Simulation summary

Calculations on YNi3Zn2 in P6/mmm with r²SCAN+rVV10 yield a volume of 14.2 A^3/atom.
With mBEEF, we obtain for MgTiTeO6 in P312 a volume of 11.2 A^3/atom.
Calculations on WCu2 in P6/mmm with EAM (force field) yield a volume of 13.7 A^3/atom.
Calculations on In5AlP5As in P3m1 with r2SCAN yield a volume of 25.3 A^3/atom.
With PBEsol, we obtain for silver indium telluride in I-42m a volume of 32.9 A^3/atom. Experiment gives AgInTe2 (I-42d) a volume of 33.02 Å³/atom (diffraction).
Calculations on 2H-zinc selenide ((10-10) biaxial strain, ε = -1.5%) with r²SCAN+D4 yield a volume of 22.1 A^3/atom. When unstrained ZnSe (P63mc) is measured, the volume is 22.39 Å³/atom (diffraction).
With rVV10, we obtain for Zr3Te2 in I4/mmm a volume of 26.4 A^3/atom.
With r2SCAN, we obtain for LiTlInNbTe4 in I222 a volume of 33.0 A^3/atom.